First-principles data

trigonal ordered Mg0.5Zn0.5Se (P3m1, no. 156) / HSE06+D4 / calculated minimum vertical band gap 2.623 eV
monoclinic SnGe2SeTe2 (Cm, no. 8), (0 1 0) face, slab thickness = 8.3 Å / DFT-PBEsol (remark: doubtful) / calculated minimum vertical band gap 0.676 eV
orthorhombic ordered AgCl0.6Br0.4 (Immm, no. 71) / HSE06@PBE / calculated minimum vertical band gap 2.249 eV
rhombohedral Bi2Te2S (R-3m, no. 166), 2D form, 2 ML / PBE+D3(BJ) / calculated minimum vertical band gap 0.624 eV [experiment: bulk Bi2Te2S (R-3m): band gap = 0.22 eV (polycrystal, from the Seebeck coefficient against temperature)]